Q: What does AM05 give for AlBN₂ (P3m1) ((101̄0)-plane biaxial strain: +2.4%)?
A: The cell volume per atom is 9 Å^3/atom.

Q: What does PBEsol give for gallium monoarsenide (at 4 GPa)?
A: The cell volume per atom is 22 Å^3/atom.
As measured, GaAs (F-43m) at ambient pressure has a volume of 22.59 Å³/atom (diffraction).

Q: What does PET-OMAD-S (machine-learned potential) give for sodium titanium disulfide (R3̄m)?
A: The cell volume per atom is 18 Å^3/atom.
In experiments on NaTiS2 (R-3m), the volume is 17.87 Å³/atom (diffraction).

Task: estimate the SCAN result for marcasite-type iron diselenide.
Answer: cell volume per atom 16 Å^3/atom
Measurements on it find a volume of 16.58 Å³/atom (diffraction).

Task: estimate the LDA result for tetragonal lead(II) titanate.
Answer: cell volume per atom 12 Å^3/atom
In the lab, PbTiO3 (P4mm) shows a volume of 12.62 Å³/atom (298 K, diffraction).

Task: estimate the PW91 result for YGaN2 (P-4m2) (-0.75% biaxial strain in the (110) plane).
Answer: cell volume per atom 15 Å^3/atom

Q: What does PET-OMat-S (machine-learned potential) give for ilmenite cadmium metatitanate (R3̄)?
A: The cell volume per atom is 12 Å^3/atom.
Experiment gives it a volume of 11.85 Å³/atom (diffraction).

Q: What does r2SCAN+D4 give for gallium(III) antimonide?
A: The cell volume per atom is 28 Å^3/atom.

Task: estimate the r2SCAN result for RbO₃F (R3m) (remark: doubtful).
Answer: cell volume per atom 19 Å^3/atom

Q: What does WC give for disilver sulfide (Pn3̄m)?
A: The cell volume per atom is 25 Å^3/atom.
In experiments on Ag2S (P21/c), the volume is 18.93 Å³/atom (diffraction).

Task: estimate the PBE result for metallic silver.
Answer: cell volume per atom 18 Å^3/atom
In experiments on it, the volume is 17.06 Å³/atom (diffraction).

Task: estimate the PET-OMAD-S (machine-learned potential) result for cristobalite-type boron arsenate.
Answer: cell volume per atom 12 Å^3/atom
Measurements on it find a volume of 11.26 Å³/atom (diffraction).

Q: What does r2SCAN+D3(BJ)-ATM+SOC give for YMgGe (P6₃/mmc)?
A: The cell volume per atom is 21 Å^3/atom.

Task: estimate the PBEsol result for B1 lithium chloride ((110)-plane biaxial strain: +1.5%).
Answer: cell volume per atom 17 Å^3/atom
When unstrained LiCl (Fm-3m) is measured, the volume is 17.00 Å³/atom (diffraction).

Task: estimate the EAM (force field) result for D022 titanium trialuminide (I4/mmm) (remark: doubtful: it relaxed to a cell whose proportions differ from the given one's by over 8%).
Answer: cell volume per atom 17 Å^3/atom

Q: What does PET-OMAD-S (machine-learned potential) give for antiperovskite Sr₃NBi?
A: The cell volume per atom is 28 Å^3/atom.

Q: What does LDA give for half-Heusler LiInGe (F4̄3m)?
A: The cell volume per atom is 20 Å^3/atom.

Task: estimate the PBEsol result for BaAlGeH (P3m1) (uniaxially strained by -0.8% along [0001]).
Answer: cell volume per atom 21 Å^3/atom
Measurements on unstrained BaAlGeH (P3m1) find a volume of 21.32 Å³/atom (300 K, diffraction).

Q: What does PET-OMAD-S (machine-learned potential) give for hexagonal chromium disilicide?
A: The cell volume per atom is 12 Å^3/atom.
As measured, it has a volume of 12.02 Å³/atom (diffraction).

Q: What does PBEsol give for CsLiF₂ (P4/mmm)?
A: The cell volume per atom is 21 Å^3/atom.
Experimentally, CsLiF2 (C2/c) has a volume of 17.88 Å³/atom (diffraction).

Q: What does PET-OMAD-S (machine-learned potential) give for K₄Br₃F (Pm3̄m)?
A: The cell volume per atom is 32 Å^3/atom.

Q: What does PET-OMat-S (machine-learned potential) give for tetragonal rutile tin(IV) oxide?
A: The cell volume per atom is 13 Å^3/atom.
As measured, it has a volume of 11.92 Å³/atom (diffraction).

Q: What does LDA give for Al₂Mo (P4/mmm)?
A: The cell volume per atom is 18 Å^3/atom.

Task: estimate the PBEsol result for delta-HAlO₂ (Pmn2₁) ((001)-plane biaxial strain: +3%).
Answer: cell volume per atom 7 Å^3/atom
Measurements on unstrained HAlO2 (Pmn21) find a volume of 7.05 Å³/atom (diffraction).

Q: What does EAM (force field) give for α-Ti (P63/mmc)?
A: The cell volume per atom is 18 Å^3/atom.
In the lab, it shows a volume of 17.66 Å³/atom (diffraction).

Task: estimate the SevenNet-l3i5 (machine-learned potential) result for VCr (Pm3̄m).
Answer: cell volume per atom 12 Å^3/atom

Q: What does SevenNet-0 (machine-learned potential) give for cadmium monoxide (Fm3̄m) ((111)-plane biaxial strain: +1.5%)?
A: The cell volume per atom is 14 Å^3/atom.
As measured, unstrained CdO (Fm-3m) has a volume of 12.95 Å³/atom (diffraction).

Task: estimate the PET-OMAD-S (machine-learned potential) result for CsNa₃I₄ (Pm3̄m).
Answer: cell volume per atom 41 Å^3/atom

Q: What does PBE give for B2 MgLa (Pm-3m) (+2% uniaxial strain along [001])?
A: The cell volume per atom is 31 Å^3/atom.
Experiment gives unstrained MgLa (Pm-3m) a volume of 31.17 Å³/atom (diffraction).

Q: What does PET-OMAD-S (machine-learned potential) give for Nb₂VB₆ (R3̄m)?
A: The cell volume per atom is 9 Å^3/atom.

Q: What does PBE give for body-centered cubic elemental sodium?
A: The cell volume per atom is 37 Å^3/atom.
Experimentally, it has a volume of 39.49 Å³/atom (293 K, diffraction).

Task: estimate the PET-OMat-S (machine-learned potential) result for Sc₂InN₃ (I4/mmm) ((001)-plane biaxial strain: -0.75%).
Answer: cell volume per atom 12 Å^3/atom